Compound  Space group  Theory  Calculated band gap [eV]  observed
cadmium(II) telluride  P6_3/m  HSE06  1.72  CdTe (phase not stated): band gap 1.44 eV (298 K, one of two polymorphs)
NpP2S6  P4_2/m  r²SCAN+rVV10  0.80  -
CsTi3Si2O(PO4)6  C2/c  r²SCAN+U  0.61  -
Ba2Pt3Zn5  Ibam  r2SCAN  0.00  -
C12H14FeN2O2S2  P-1  r²SCAN+rVV10  2.08  -
Li4AmAs2  R-3m  r2SCAN  0.00  -
C7H8N2S  P2_1/c  r²SCAN+rVV10  2.85  -
MgBe2S3  Cc  GW (G0W0 from r²SCAN)  4.95  -
HgZr(AsO4)2  C2/m  HSE06  4.71  -
tungsten dioxydichloride  Pmc2_1  r²SCAN+rVV10  2.48  WO2Cl2 (Cc): band gap 2.8 eV (UV-vis diffuse reflectance)
tantalum(IV) oxide  I4_1/amd  HSE06  0.00  TaO2 (P42/mnm): band gap 0.3 eV (film, spectroscopic ellipsometry)
C30H28S2  P-1  HSE06  3.45  -
Ca2Ga2SiO6(OH)2  I-42m  HSE06  5.54  -
Tl3Mn2PaS6  C2/m  HSE06  1.87  -
C6H18MgN4O12S2  P-1  HSE06  6.17  -
RbMnZrS3  Cmcm  r2SCAN  0.00  -
La10Sn3Bi3  P-62m  r2SCAN  0.00  -
cubic lanthanum(III) hydride  -  GW (G0W0 from HSE06)  0.82  optical gap 1.87 eV
NaLiGe2Br6  C2/c  HSE06  3.93  -
Cs2KCu2Br6  C2/m  HSE06  0.00  -
ZnNi2WO6  R3  HSE06  3.73  -
TiICl3  P2_1/m  HSE06  2.79  -
Au6In2Ga  P-3m1  r2SCAN  0.00  -
Y3Fe2Ge4  C2/m  r2SCAN  0.00  -
Ce2O2(CN2)  P6_3/mmc  r2SCAN  0.69  -
Fr3TiF6  Immm  r²SCAN+U  1.84  -
RbScSe2  P63/mmc  HSE06  2.33  -
PdPtTe4  P2/m  HSE06  0.00  -
CeYO2I2  P4mm  HSE06  3.53  -
NaNpH2Cl8  P-1  HSE06  2.61  -
Ca2WO5  P2_1/c  HSE06  4.24  -
Au6ZnGe2  C2/m  HSE06  0.00  -